DFT results

TiSi39C40 (#6)
functional: HSE
computed energy band gap: 2.99 eV

KYCu2B2S6 (#147)
functional: HSE
computed energy band gap: 2.97 eV

alpha-PbF2 (Pnma)
functional: HSE
computed energy band gap: 5.48 eV
experimental value: PbF2 (CaF2 type, Fm-3m): band gap = 5.0 eV (approximate)

PdO2 (palladium dioxide) (#58)
functional: HSE
computed energy band gap: 1.40 eV

zircon-type scandium vanadate (#141)
functional: HSE
computed energy band gap: 4.17 eV
experimental value: optical gap = 3.49 eV (77 K, lowest band of the luminescence excitation spectrum)

Rb2GeSbOS3I (#4)
functional: r²SCAN+rVV10
computed energy band gap: 2.92 eV

CsNa3Ga4Sb16 (#6)
functional: HSE
computed energy band gap: 0.39 eV

Ba2TaO4 (#139)
functional: HSE
computed energy band gap: 0.00 eV

Ti7O13 (P-1)
functional: r²SCAN+U
computed energy band gap: 0.54 eV

Bi4TaV3O16 (#3)
functional: r²SCAN+U
computed energy band gap: 2.44 eV

Ca4(O2)F6 (#194)
functional: HSE
computed energy band gap: 6.23 eV

Se5S (#5)
functional: HSEsol
computed energy band gap: 1.95 eV